VF2Cl (space group P4/mmm), +0.5% biaxial strain in the (110) plane; PBE; net magnetic moment μ 0.50 μB per atom
hexagonal FeTe (space group No. 194); PBEsol; net magnetic moment μ 1.06 μB per atom
TiW3Co8 (space group P-4m2); PBEsol; net magnetic moment μ 0.21 μB per atom
trigonal Zn5CuO6 (space group No. 156); AM05 (remark: doubtful); net magnetic moment μ 0.04 μB per atom
fct FePt; r2SCAN; net magnetic moment μ 1.78 μB per atom; vs observed: net moment 1.7 μB/atom
hexagonal Cu5Ni4Co (space group No. 187), external pressure of 20 GPa; revPBE; net magnetic moment μ 0.15 μB per atom
orthorhombic Ni2PtFe (space group No. 51), biaxially strained by -1.5% in the (100) plane; LAK; net magnetic moment μ 1.32 μB per atom
rhombohedral NiPdPtFe (space group No. 160), biaxially strained by +2% in the (10-10) plane; PBEsol; net magnetic moment μ 1.01 μB per atom
GeCrTe3 (space group R-3); LDA+U; net magnetic moment μ 0.60 μB per atom; vs observed: saturation moment per atom 0.6 μB (layered van der Waals honeycomb, single crystal, 2 K, isothermal magnetization)
kagome Sn6Mn6Lu, moments aligned ferromagnetically; LDA; net magnetic moment μ 0.96 μB per atom
trigonal Al2Co (space group No. 164), collinear AFM, moments changing sign from one (10-11) plane to the next; LDA; net magnetic moment μ 0.00 μB per atom
trigonal Cs2Sb2Ni2O7 (space group No. 164); PBE+U; net magnetic moment μ 0.00 μB per atom